First-principles data

Q: What does r2SCANh give for AlB$_{2}$N$_{3}$ (Pm)?
A: The theoretical widest DOS gap near the Fermi level E$_{F}$ is 4.571 eV and the theoretical electronic gap between occupied and empty levels is 4.571 eV.

Task: estimate the N12 result for lutetium on the gadolinium site in VGdO$_{4}$ (I4$_{1}$/amd) (1 of 6 replaced).
Answer: theoretical widest DOS gap near the Fermi level E$_{F}$ 2.442 eV and theoretical electronic gap between occupied and empty levels 2.442 eV

Task: estimate the HSE06 result for cadmium on the aluminum site (site 2 of 2) in Al$_{2}$B$_{4}$N$_{5}$As (R3) (1 of 8 replaced).
Answer: theoretical widest DOS gap near the Fermi level E$_{F}$ 3.262 eV, theoretical electronic gap between occupied and empty levels 0.829 eV, net μ$_{spin}$ per cell 1 Bohr magnetons and largest on-site spin moment 0.198 Bohr magnetons

Q: What does PBEsol give for F substituting for Cl (2-fold site) in K2NaIrCl6 (I4/m) (1 in 18)?
A: The theoretical widest DOS gap near the Fermi level E$_{F}$ is 1.658 eV and the theoretical electronic gap between occupied and empty levels is 1.658 eV.

Q: What does HSE06 give for a neutral iodine vacancy defect (site 2 of 3) in LiNa$_{4}$I$_{5}$ (R-3m) (calculated in a cell of 30 atoms)?
A: The theoretical widest DOS gap near the Fermi level E$_{F}$ is 2.984 eV, the theoretical electronic gap between occupied and empty levels is 0.453 eV, the net μ$_{spin}$ per cell is 1 Bohr magnetons and the largest on-site spin moment is 0.032 Bohr magnetons.

Q: What does r2SCAN+D3(BJ) give for Sb$_{2}$SeTe$_{2}$ (P2$_{1}$/m)?
A: The theoretical widest DOS gap near the Fermi level E$_{F}$ is 0.380 eV and the theoretical electronic gap between occupied and empty levels is 0.380 eV.
Experimentally, Sb2SeTe2 (alloy, R-3m) has a band gap of 0.38 eV (4.2 K, infrared transmission).

Task: estimate the rev-vdW-DF2 result for tellurium on the antimony site in B$_{5}$As$_{3}$Sb$_{2}$ (C2) (1 of 6 replaced).
Answer: theoretical widest DOS gap near the Fermi level E$_{F}$ 0.908 eV and theoretical electronic gap between occupied and empty levels 0.000 eV

Q: What does r2SCAN give for nitrogen on the carbon site (site 2 of 2) in Si$_{7}$C$_{4}$Ge$_{3}$ (R3) (12.5% N doping)?
A: The theoretical widest DOS gap near the Fermi level E$_{F}$ is 0.834 eV and the theoretical electronic gap between occupied and empty levels is 0.000 eV.

Task: estimate the HSE06 result for bismuth on the mercury site (site 1 of 2) in HgCd$_{2}$Te$_{3}$ (Cm) (1 of 6 replaced).
Answer: theoretical widest DOS gap near the Fermi level E$_{F}$ 1.147 eV and theoretical electronic gap between occupied and empty levels 0.000 eV

Q: What does r2SCAN give for germanium on the lead site (site 4 of 4) in SnPb$_{4}$S$_{3}$Se$_{2}$ (Imm2) (1 of 12 replaced) (remark: doubtful: the cells may differ in a second way, such as a distortion that only some of them made, so their differences needn't come from the stated change)?
A: The theoretical widest DOS gap near the Fermi level E$_{F}$ is 0.454 eV and the theoretical electronic gap between occupied and empty levels is 0.454 eV.

Task: estimate the HSE06 result for Si substituting for Cu in Cu2ZnSnS4 (I-42m) (1 in 8).
Answer: theoretical widest DOS gap near the Fermi level E$_{F}$ 0.652 eV and theoretical electronic gap between occupied and empty levels 0.000 eV

Task: estimate the r2SCAN result for Zn substituting for In in CuAu-ordered CuInS2 (P-4m2) (1 in 8).
Answer: theoretical widest DOS gap near the Fermi level E$_{F}$ 0.528 eV and theoretical electronic gap between occupied and empty levels 0.000 eV
As measured, undoped CuInS2 (chalcopyrite, I-42d) has a band gap of 1.53 eV.

Task: estimate the HSE06 result for a neutral argon interstitial in Bi$_{2}$Ag$_{2}$RbCs$_{3}$ (Pm) (calculated in a cell of 32 atoms).
Answer: theoretical widest DOS gap near the Fermi level E$_{F}$ 1.290 eV and theoretical electronic gap between occupied and empty levels 1.290 eV

Q: What does RS-DDH give for thallium on the gallium site in BiGaPt$_{2}$Zr$_{2}$ (I-42d) (1 of 4 replaced)?
A: The theoretical widest DOS gap near the Fermi level E$_{F}$ is 1.085 eV and the theoretical electronic gap between occupied and empty levels is 1.085 eV.

Q: What does HSE06+D3(BJ) give for TiGeSe6 (P-1)?
A: The theoretical widest DOS gap near the Fermi level E$_{F}$ is 0.844 eV and the theoretical electronic gap between occupied and empty levels is 0.844 eV.

Task: estimate the HSE06 result for silicon on the gallium site (site 1 of 2) in Ga$_{2}$MnS$_{2}$Se$_{2}$ (C2) (1 of 10 replaced).
Answer: theoretical widest DOS gap near the Fermi level E$_{F}$ 2.309 eV, net μ$_{spin}$ per cell 24 Bohr magnetons and largest on-site spin moment 4.446 Bohr magnetons

Task: estimate the PBE0 result for a neutral zinc vacancy defect (site 1 of 3) in ZnMgSe$_{2}$ (Cm) (calculated in a cell of 24 atoms).
Answer: theoretical widest DOS gap near the Fermi level E$_{F}$ 1.702 eV, net μ$_{spin}$ per cell 1.999 Bohr magnetons and largest on-site spin moment 0.379 Bohr magnetons

Task: estimate the MS-PBEl result for a neutral H interstitial in SiGe (R3) (48-atom cell).
Answer: theoretical widest DOS gap near the Fermi level E$_{F}$ 0.526 eV and theoretical electronic gap between occupied and empty levels 0.000 eV
Experiment gives Si0.5Ge0.5 (alloy, amorphous) an optical gap of 1.43 eV (film, hydrogenated a-Si,Ge:H, about 50 at.% Ge, magnetron sputtered, Tauc plot).

Q: What does DD-PBE0 give for GeS2 (P42/nmc)?
A: The theoretical widest DOS gap near the Fermi level E$_{F}$ is 2.526 eV and the theoretical electronic gap between occupied and empty levels is 2.526 eV.
Experiment gives GeS2 (phase not stated) a band gap of 3.4 eV.

Q: What does MGGAC give for beryllium on the bismuth site in paraguanajuatite (Bi$_{2}$Se$_{3}$) (1 of 14 replaced)?
A: The theoretical widest DOS gap near the Fermi level E$_{F}$ is 1.398 eV and the theoretical electronic gap between occupied and empty levels is 0.000 eV.
When undoped Bi2Se3 (tetradymite, R-3m) is measured, the band gap is 0.27 eV (298 K).

Q: What does HSE06 give for Ca$_{2}$CdSbBi (Cmc2$_{1}$)?
A: The theoretical widest DOS gap near the Fermi level E$_{F}$ is 0.637 eV and the theoretical electronic gap between occupied and empty levels is 0.637 eV.

Task: estimate the HSE06 result for the Ti_Hf[0] defect in a sheet of HfTiSnS6 (36 atoms per supercell).
Answer: theoretical widest DOS gap near the Fermi level E$_{F}$ 1.364 eV and theoretical electronic gap between occupied and empty levels 1.364 eV

Task: estimate the DD-PBE0 result for Pb$_{2}$TlKBr$_{6}$ (R3).
Answer: theoretical widest DOS gap near the Fermi level E$_{F}$ 3.839 eV and theoretical electronic gap between occupied and empty levels 3.839 eV

Task: estimate the HSE06 result for zinc on the palladium site (site 3 of 3) in tetragonal PdS (1 of 16 replaced).
Answer: theoretical widest DOS gap near the Fermi level E$_{F}$ 0.987 eV and theoretical electronic gap between occupied and empty levels 0.987 eV
Experiment gives undoped PdS (P42/m) a band gap of 1.6 eV.

Q: What does r2SCAN give for silicon on the phosphorus site (site 3 of 6) in Ga$_{4}$In$_{3}$P$_{6}$As (Imm2) (1 of 12 replaced)?
A: The theoretical widest DOS gap near the Fermi level E$_{F}$ is 1.091 eV and the theoretical electronic gap between occupied and empty levels is 0.000 eV.

Q: What does PBEsol give for Pb substituting for In (6-fold site) in MgIn2O4 (Imma) (1 in 8)?
A: The theoretical widest DOS gap near the Fermi level E$_{F}$ is 0.862 eV and the theoretical electronic gap between occupied and empty levels is 0.000 eV.

Q: What does r2SCAN give for Ge substituting for Ag in AgAlO2 (P63/mmc) (1 in 8)?
A: The theoretical widest DOS gap near the Fermi level E$_{F}$ is 0.468 eV and the theoretical electronic gap between occupied and empty levels is 0.000 eV.
In the lab, undoped AgAlO2 (orthorhombic β, Pna21) shows a band gap of 2.95 eV.

Task: estimate the M05-2X result for TaKO$_{3}$ (Cmmm).
Answer: theoretical widest DOS gap near the Fermi level E$_{F}$ 6.847 eV and theoretical electronic gap between occupied and empty levels 6.847 eV
Experimentally, TaKO3 (perovskite, Pm-3m) has a band gap of 3.5 eV (approximate).

Task: estimate the rev-vdW-DF2 result for As substituting for Bi (site 2 of 2) in SrBiO3 (C2/c) (1 in 8).
Answer: theoretical widest DOS gap near the Fermi level E$_{F}$ 0.701 eV and theoretical electronic gap between occupied and empty levels 0.701 eV

Q: What does OFR2 give for NbS3-I (P-1)?
A: The theoretical widest DOS gap near the Fermi level E$_{F}$ is 0.383 eV and the theoretical electronic gap between occupied and empty levels is 0.383 eV.
Experimentally, NbS3 (P-1) has a band gap of 1.0 eV (photoconduction edge).

Task: estimate the DD-RSH-CAM result for a neutral cadmium vacancy defect (site 2 of 3) in Cd$_{3}$MgS$_{3}$Se (Pm) (calculated in a cell of 32 atoms).
Answer: theoretical widest DOS gap near the Fermi level E$_{F}$ 2.807 eV and theoretical electronic gap between occupied and empty levels 2.807 eV

Task: estimate the HSE06 result for a neutral strontium vacancy defect in ZrSrGeO$_{5}$ (C2/c) (calculated in a cell of 32 atoms).
Answer: theoretical widest DOS gap near the Fermi level E$_{F}$ 3.530 eV, theoretical electronic gap between occupied and empty levels 2.119 eV, net μ$_{spin}$ per cell 2 Bohr magnetons and largest on-site spin moment 0.583 Bohr magnetons